{"formula": "rhombohedral Ru3Ir", "sg": "R-3m", "xc": "DFT (r2SCAN)", "B0 [GPa]": 350}
{"formula": "AlNbMoO7", "sg": "P213", "case": "no spin", "xc": "r²SCAN+rVV10", "heat of formation [eV/atom]": -2.66}
{"formula": "orthorhombic SrRhCu", "sg": "Imma", "xc": "DFT (r2SCAN)", "ρ_calc [g/cc]": 7.60, "signed distance to the hull of all other phases (positive above) [meV atom⁻¹]": 15, "cohesive energy [eV/atom]": 3.91, "DOS(EF) [per eV per atom]": 0.63}
{"formula": "LiCoN", "sg": "Pnma", "xc": "DFT (r2SCAN)", "mean atomic volume [Å³/atom]": 10.1}
{"formula": "monoclinic V2O5", "sg": "P21/m", "case": "spin-restricted", "xc": "r²SCAN+U+rVV10", "mean atomic volume [Å³/atom]": 12.2, "experiment": "V2O5 (Pmmn): volume = 12.91 Å³/atom (diffraction)"}
{"formula": "cubic La2HfO4", "sg": "Fd-3m", "xc": "DFT (r2SCAN)", "net magnetization [μB/atom]": 0.00}
{"formula": "tetragonal Zr3Ti2Fe2Pd4Sn5", "sg": "P42/nmc", "xc": "DFT (r2SCAN)", "ρ_calc [g/cc]": 7.97, "signed distance to the hull of all other phases (positive above) [meV atom⁻¹]": 21, "cohesive energy [eV/atom]": 4.91, "DOS(EF) [per eV per atom]": 0.14}
{"formula": "monoclinic IrSiO4", "sg": "P21", "xc": "DFT (r2SCAN)", "ρ_calc [g/cc]": 7.17, "signed distance to the hull of all other phases (positive above) [meV atom⁻¹]": 103, "cohesive energy [eV/atom]": 5.74, "DOS(EF) [per eV per atom]": 0.26}
{"formula": "tetragonal CuTaF6", "sg": "I4/m", "xc": "hybrid DFT (HSE06)", "theoretical smallest direct band-gap energy Eg,dir [eV]": 2.87}
{"formula": "monoclinic Co3In2P4", "sg": "P21/c", "xc": "r²SCAN+rVV10", "remark": "the magnetic order is undecided", "net magnetization [μB/atom]": 0.01}
{"formula": "monoclinic FeTe2", "sg": "C2/m", "xc": "r²SCAN+rVV10", "mean atomic volume [Å³/atom]": 21.8, "experiment": "FeTe2 (Pnnm): volume = 21.44 Å³/atom (diffraction)"}
{"formula": "Mg2ZrAu", "sg": "Ama2", "xc": "DFT (r2SCAN)", "mean atomic volume [Å³/atom]": 19.9}